DFT results

At the DFT-HSE06 level, a neutral O interstitial in Cd7ZnSe5Te3 (space group P3m1) (48-atom cell) shows a calculated maximum gap around the Fermi energy of 1.016 eV and a calculated gap between the highest occupied and lowest unoccupied levels of 1.016 eV.
According to HISS, a neutral Pd vacancy defect (Vac_Pd) (site 1 of 2) in Ir1 Pd3 (space group #139) (32-atom cell) has an electronic density of states near the Fermi level (within about 0.4 eV) of 0.796 states/eV per atom.
According to r2SCAN+SOC, Pb substituting for Ge in SrCo2GeP (space group I4mm) (1 in 5) (remark: doubtful: it includes the strain energy of another functional's geometry) has a substitutional energy of 1.27 eV.
At the DFT-r2SCAN level, Au1 Cu2 In4 (space group #2) shows a V/N of 20.1 Å³/atom.
According to DFT-HSE06, a neutral Mg vacancy defect (Vac_Mg) (site 1 of 2) in H16 Mg7 Ti1 (space group #225) (24-atom cell, from the pure elements) (remark: doubtful: it includes the strain energy of another functional's geometry) has a formation energy of 2.24 eV.
According to DFT-PBEsol, the (100) facet of Cs1 H2 I1 (space group #59) (10.8 Å film) has a calculated bandgap energy of 4.15 eV.
According to DFT-r2SCAN, Heusler TiCo₂Sn (space group #225) has an electronic density of states near the Fermi level (within about 0.4 eV) of 0.236 states/eV per atom, a degree of spin polarisation around E_F of 84.66 % and a maximum atom-resolved spin moment of 1.204 μB. As measured, TiCo2Sn (Fm-3m) has an ordered moment of 1.03 μB (for Co, Moment per Co).
At the DFT-PBEsol level, K3 Nb1 O2 S1 Se1 (space group #8) shows a calculated bandgap energy of 2.98 eV.
According to optB88-vdW, Al2 Au1 Ca1 Pt1 (space group #129) (remark: doubtful: it includes the strain energy of another functional's geometry) has a formation enthalpy of -0.91 eV per atom.
According to DFT (LDA), a (100) slab of Ca1 Sc1 Se2 (about 8 Å thick ({110} on the underlying cubic axes), with Ba for the outermost Ca) has a workfunction of 2.69 eV.
At the r2SCAN+SOC level, Sn substituting for Ga (Sn_Ga) in Cu2 Ga1 Y4 Zn1 (space group #166) (1 in 4) shows an electronic density of states near the Fermi level (within about 0.4 eV) of 0.685 states/eV per atom.
According to r2SCAN+D3(BJ)-ATM, a neutral Br interstitial in TaCl3Br (space group Immm) (30-atom cell) has a total spin magnetic moment of the cell of 1 μB and a maximum atom-resolved spin moment of 0.299 μB.
According to MACE-MPA-0 (machine-learned potential), ZnCdHg2Te4 (space group P-42m) has a bulk elastic modulus of 37 GPa.
At the mBEEF level, the (11-20) surface of LiAuH2 (space group R-3m) (11.0 Å film) shows an electron affinity (EA) of 3.84 eV.
According to BEEF-vdW, the (110) surface of NiB (space group Pnma) (7.8 Å film) has an electronic density of states near the Fermi level (within about 0.2 eV) of 0.410 states/eV per atom.
At the DFT (LDA) level, Hf substituting for Y (Hf_Y) in Co1 Si1 Y1 (space group #129) (1 in 8) (remark: doubtful: it includes the strain energy of another functional's geometry) shows a substitutional energy of 0.24 eV.
At the DFT-PBEsol level, As2 Ni2 Yb1 (space group #69) (remark: doubtful: it relaxed to a cell whose proportions differ from the given one's by over 8%) shows an electronic density of states near the Fermi level (within about 0.4 eV) of 2.155 states/eV per atom, a Hill-averaged shear modulus G_H of 47.96 GPa, a polycrystalline Young's modulus (Hill) of 126.1 GPa, a Poisson's ratio (Voigt–Reuss–Hill average) of 0.315, an aggregate compressional wave velocity V_P of 4.343 km s⁻¹ and a shear sound speed (polycrystalline) of 2.256 km s⁻¹.
According to DFT-r2SCAN, the neutral C interstitial (Cᵢ) in Hf3 Sc1 Zn8 (space group #156) (36-atom cell) has a largest host-atom relaxation distance of 0.386 angstrom.
According to DFT-PBEsol, Sr substituting for Ca in BaCa (space group R-3m) (1 in 16) has a substitutional energy of -0.05 eV.
According to DFT-PBEsol, the (111) facet of vacancy-ordered double perovskite Cs₂ZrCl₆ (12.0 Å film) has an ionization potential (IP) of 6.87 eV.
According to DFT-PBEsol, ordered PdGe₀.₅Si₀.₅ (space group #99) (remark: without LO-TO splitting) has a highest phonon wavenumber at q = 0 (without LO–TO splitting) of 312 1/cm.
At the ωB97X level, a neutral Al vacancy defect (Vac_Al) in Al1 N4 Sc2 Y1 (space group #166) (32-atom cell) (remark: doubtful: the moment doesn't fit the electron count, so bands are partly filled on this k-mesh) shows a calculated maximum gap around the Fermi energy of 0.887 eV, a calculated gap between the highest occupied and lowest unoccupied levels of 0.000 eV, a total spin magnetic moment of the cell of 1.75 μB and a maximum atom-resolved spin moment of 0.283 μB.
At the DFT (LDA) level, the (112̄0) facet of Cd1 Pb2 S5 Sn2 (space group #166) (8.1 Å film) shows an electron affinity (EA) of 3.80 eV.
According to DFT-r2SCAN, Au substituting for Ni (site 1 of 3) in Cr3Ni5 (space group Cmmm) (1 in 20) (remark: doubtful) has an electronic density of states near the Fermi level (within about 0.4 eV) of 1.026 states/eV per atom, a degree of spin polarisation around E_F of 17.70 %, a total spin magnetic moment of the cell of 18.06 μB and a maximum atom-resolved spin moment of 2.829 μB.
At the r2SCAN+D3(BJ)-ATM level, vanadium substituting for Cu in stannite-type Cu₂ZnSnSe₄ (1 in 8) (remark: doubtful: it includes the strain energy of another functional's geometry) shows a substitutional energy of 0.37 eV.
At the PET-OMat-S (machine-learned potential) level, Cu substituting for Mn (Cu_Mn) in Mn1 S4 Sc2 (space group #12) (1 in 4) shows a substitutional energy of 1.01 eV.
According to DFT-PBEsol, a (010) slab of Ag1 In5 La6 (about 8 Å thick ({110} on the underlying cubic axes), with Al for the outermost In) has a workfunction of 3.37 eV.
At the HSE12 level, Sn7 Y3 (space group #65) shows an electronic density of states near the Fermi level (within about 0.4 eV) of 0.321 states/eV per atom.
At the PBEsol+D3 level, Ca2 Cl2 O1 (space group #164) shows a V/N of 19.9 Å³/atom.
At the r2SCAN+SOC level, a freestanding sheet of S2 Se3 Te1 Zr3 shows an ionization potential (IP) of 5.39 eV.
At the DFT (LDA) level, Te substituting for Se (site 3 of 5) in Cd3Hg2Se5 (space group Cm) (1 in 15) (remark: doubtful: it includes the strain energy of another functional's geometry) shows a substitutional energy of 0.36 eV.
At the DFT-PBEsol level, Cs1 N4 Nb1 Rb1 V1 (space group #216) shows a V/N of 19.5 Å³/atom.